How well do first-principles methods describe C8H18Cl3FeN2O6 (C2)?

Volume: calculated: r2SCAN+U+rVV10 9.45 Å³/atom | expt.: 9.97 Å³/atom (293 K, diffraction)